First-principles data

PBE+D4 run on CsCl-type AuCd finished: DOS within ~0.2 eV of EF = 0.248 states/eV per atom, average Fermi velocity = 15.43 10⁵ m/s
rSCAN run on monoclinic TiTaMoSi6 in P2, monoclinic finished: DOS within ~0.2 eV of EF = 0.305 states/eV per atom
LAK run on trigonal InCu2 in P-3m1, trigonal finished: DOS within ~0.2 eV of EF = 0.292 states/eV per atom
GGA-PBEsol run on tetragonal Hf2NbN3 in I4/mmm, tetragonal, ε_[001] = -2.4%, uniaxial finished: DOS within ~0.2 eV of EF = 0.349 states/eV per atom, total energy per atom referenced to zero strain = 13.18 meV atom⁻¹, axial stress under uniaxial loading (tensile positive) = -16.59 GPa
revPBE run on VSn2S6, ultrathin sheet finished: DOS within ~0.2 eV of EF = 0.358 states/eV per atom, spin polarization near the Fermi level = 97.84 %, maximum local spin moment = 1.008 Bohr magnetons
GGA-PBE run on rhombohedral AgNiPCl in R3m, rhombohedral, at the lattice parameters of AgNiPBr (remark: doubtful: the average over energy may be far from the value at the Fermi level itself, and can even change the other way) finished: DOS within ~0.2 eV of EF = 0.637 states/eV per atom
GGA-PBE run on B1 AgF (remark: doubtful) finished: DOS within ~0.2 eV of EF = 0.150 states/eV per atom
DFT-LDA run on AlBNP in P-6m2 finished: DOS within ~0.2 eV of EF = 0.245 states/eV per atom
GGA-PBE run on tetragonal Sr2Mn2O5 in P4/mmm, tetragonal, FM state finished: DOS within ~0.2 eV of EF = 0.149 states/eV per atom, spin polarization near the Fermi level = 41.25 %, maximum local spin moment = 3.289 Bohr magnetons; vs observed: Sr2Mn2O5 (Pbam): ordered moment = 3.44 μB (for Mn, at 20 K, by neutron diffraction, on a powder)
r²SCAN+rVV10 run on orthorhombic ordered W0.5Mo0.5N in Imm2, orthorhombic (remark: doubtful: the average over energy may be far from the value at the Fermi level itself, and can even change the other way) finished: DOS within ~0.2 eV of EF = 0.417 states/eV per atom
LAK run on cubic Ta3Sn in Pm-3n, cubic finished: DOS within ~0.2 eV of EF = 1.029 states/eV per atom
GGA-PBEsol run on hexagonal PdCo3 in P-6m2, hexagonal finished: DOS within ~0.2 eV of EF = 1.045 states/eV per atom, average Fermi velocity = 2.937 10⁵ m/s, spin polarization near the Fermi level = -68.64 %, maximum local spin moment = 1.823 Bohr magnetons
DFT-LDA run on hexagonal ReWS2Se2 in P-6m2, hexagonal finished: DOS within ~0.2 eV of EF = 0.536 states/eV per atom, maximum local spin moment = 0.000 Bohr magnetons
GFN1-xTB (tight binding) run on rhombohedral ordered Ge0.2Si0.8C in R3m, rhombohedral (remark: doubtful: it relaxed to a cell whose proportions differ from the given one's by over 8%) finished: DOS within ~0.2 eV of EF = 0.264 states/eV per atom
WC run on MnCoPtNi in Pmmm, -2.25% biaxial strain in the (100) plane finished: DOS within ~0.2 eV of EF = 1.085 states/eV per atom, average Fermi velocity = 2.614 10⁵ m/s, spin polarization near the Fermi level = 32.33 %, maximum local spin moment = 2.770 Bohr magnetons
r²SCAN run on beta′-ZnCu finished: DOS within ~0.2 eV of EF = 0.235 states/eV per atom, average Fermi velocity = 13.45 10⁵ m/s